| Crystal | Symmetry | System | experiment | Method | Calculated bandgap [eV] |
|---|---|---|---|---|---|
| orthorhombic SiZr2TiO8 | Pmm2 | - | - | PBE | 2.33 |
| orthorhombic Zn3Ga | Immm | - | - | PBE | 0.00 |
| AsTaO4 | Cmmm | started as Cmmm | - | PBE | 0.99 |
| HgInAlTe4 | I-4 | +1.2% uniaxial strain along [110] | - | PBEsol | 0.96 |
| monoclinic PtPdSe4 | P21/c | - | - | HSEsol | 0.76 |
| WReS3Se | - | two-dimensional crystal | - | r2SCAN+rVV10 | 0.00 |
| rhombohedral Mg2BVO6 | R3 | - | - | PBEsol | 2.96 |
| InScN2 | I-42d | - | - | r²SCAN | 2.16 |
| tetragonal ordered PbZr0.5Ti0.5O3 | P4/mmm | - | - | WC | 1.68 |
| hexagonal LiHg3 | P63/mmc | +3.6% (0001) biaxial strain, out-of-plane dimension fixed | unstrained LiHg3 (DO_19, P63/mmc): band gap 0 eV (a metal, no gap) | r²SCAN | 0.00 |
| monoclinic ordered Ga0.5Al0.5P0.75As0.25 | Cm | - | - | HSE06@PBE | 1.99 |
| hexagonal Cd3B2Pb3C2 | P-6m2 | pressure: 4 GPa | - | revPBE | 0.00 |
| HfTiN2 | P4/mmm | +3.6% shear strain between [100] and [001] | - | LAK | 0.00 |
| Mn2SeTe | P-6m2 | - | Mn2SeTe (alloy, P63mc): band gap 2.7 eV (film, UV-visible optical transmission) | rSCAN | 0.63 |
| monoclinic ordered TiSi0.75Ge0.25 | C2/m | - | - | r²SCAN | 0.00 |
| rhombohedral Zn2HfGeO6 | R3 | - | - | PBEsol | 3.00 |
| cubic Si3P4 | Fd-3m | - | - | PBEsol | 0.00 |
| tetragonal LaTaO4 | P-4m2 | - | - | HSE06 | 3.50 |
| trigonal ordered CdS0.5Se0.5 | P3m1 | under biaxial strain of +2.25% in the (0001) plane | - | GW (G0W0@PBE) | 1.53 |
| FeSe | Cmme | -1.2% biaxial strain in the (001) plane | - | LDA | 0.00 |
| trigonal Ga2YBN4 | P3m1 | - | - | GW (G0W0@PBE) | 2.04 |
| tetragonal Ag6InAu | P4/mmm | - | - | LDA | 0.00 |
| tetragonal Y2ReO5 | P4/n | - | - | PBE | 0.86 |
| monoclinic CuZr | Cm | +2.4% [100] uniaxial strain, lateral dimensions fixed | - | PBEsol | 0.00 |
| PtAgCu2 | P4/mmm | - | - | PBE | 0.00 |
| tetragonal Pb3Ti2SnO9 | P4/mmm | pressure: 3 GPa | - | HSEsol | 2.88 |
| orthorhombic CuAlBr4 | Cmmm | - | CuAlBr4 (P-42c): optical gap 4.39 eV (powder, diffuse reflectance onset) | LDA | 0.36 |
| GaAl3N4 | P3m1 | -0.8% uniaxial strain along [0001] | GaAl3N4 (alloy, P63mc): band gap 5.2 eV (film, doped, 295 K, photoluminescence) | HSE06@PBE | 4.79 |
| trigonal ordered W0.5Mo0.5SeTe | P3m1 | pressure: 1.5 GPa | - | HSE06@PBE | 0.89 |
| B1 ZnO | - | under biaxial strain of +2% in the (111) plane | unstrained ZnO (phase not stated): band gap 3.37 eV (intrinsic ZnO) | LDA | 0.96 |
| orthorhombic ordered RuP0.5As0.5 | Pmc21 | [010], [001] shear strain component = +4.5% | - | PBE | 0.00 |
| orthorhombic LaPb2TaO6 | Pmm2 | - | - | RPBE | 2.09 |